First-principles data

Task: estimate the r2SCAN+D3(BJ) result for C10H4F3NO2S (P21/c) (at 2 GPa).
Answer: computed band gap 2.92 eV

Task: estimate the HSE06 hybrid DFT result for MnFe5Tl4 (P4/mmm) (constrained to the MnFe5Al4 lattice).
Answer: computed band gap 0.00 eV

Task: estimate the r2SCANh result for Mg2Sc2O5 (P63/mmc).
Answer: computed band gap 4.28 eV

Task: estimate the PBEsol+D3(BJ) result for C6H4S4 (P21/c) (P = 1.5 GPa).
Answer: computed band gap 1.01 eV

Task: estimate the DFT (PBEsol) result for SrCuGe3 (I4mm).
Answer: computed band gap 0.00 eV

Task: estimate the evGW0@r2SCAN result for CoGe2F6 (P-1) (on the lattice of CrGe2F6).
Answer: computed band gap 6.29 eV

Q: What does HSE06 hybrid DFT give for NaLu2NbO6 (R3) (R3 atomic arrangement with 25% mixed pairs)?
A: The computed band gap is 5.16 eV.

Task: estimate the MS0 result for VCo3 (P63/mmc) (biaxially strained by -3% in the (0001) plane).
Answer: computed band gap 0.00 eV

Task: estimate the GLLB-SC result for ordered Mg0.4Cd0.6Se0.2Te0.8 (Cm).
Answer: computed band gap 2.22 eV

Q: What does HSE06 hybrid DFT give for Ga2Al5P7 (R3m) (+2% uniaxial strain along [11-20], other dimensions held)?
A: The computed band gap is 2.15 eV.

Q: What does HSE06 hybrid DFT give for NaAuC2 (P4/mmm) (biaxially strained by +1% in the (001) plane)?
A: The computed band gap is 2.14 eV.

Task: estimate the r2SCAN meta-GGA result for HfSc3Zn8 (P3m1).
Answer: computed band gap 0.00 eV

Q: What does optB88-vdW give for ZnSnGePAs (P1) (biaxially strained by -2% in the (001) plane)?
A: The computed band gap is 0.00 eV.

Task: estimate the HSE06 hybrid DFT result for Pb5Se6 (C2/m).
Answer: computed band gap 0.00 eV

Task: estimate the r2SCAN+rVV10 result for TiAgCu2 (Pmm2) (constrained to the CoAgCu2 lattice).
Answer: computed band gap 0.00 eV

Q: What does HSE06 hybrid DFT give for Sc3P2Bi (P63/mmc)?
A: The computed band gap is 0.00 eV.

Q: What does HSE06 hybrid DFT give for Zn2CuGaSe4 (Pmm2)?
A: The computed band gap is 0.72 eV.

Q: What does DFT-LDA give for PbWS2Se2 (P-3m1) (constrained to the SnWS2Se2 lattice)?
A: The computed band gap is 0.00 eV.

Task: estimate the DFT (PBEsol) result for Ba3Ge2Si2 (Immm).
Answer: computed band gap 0.00 eV

Q: What does HSE06@PBE give for chalcopyrite magnesium silicon nitride?
A: The computed band gap is 4.78 eV.
Measurements on MgSiN2 (wurtzite-type superstructure, orthorhombic, Pna21) find a band gap of 5.6 eV (powder, X-ray absorption and emission spectroscopy).

Task: estimate the HSE06 hybrid DFT result for CaVAsO6 (P312).
Answer: computed band gap 3.09 eV

Task: estimate the BEEF-vdW result for Lu2NO (R-3m) (on the lattice of Sc2NO).
Answer: computed band gap 0.00 eV

Task: estimate the HSE06+D3(BJ) result for C3HClTe3 (P21/c) (P = 4 GPa).
Answer: computed band gap 1.10 eV

Task: estimate the LDA+U result for MnGa2S2Se2 (P1).
Answer: computed band gap 1.68 eV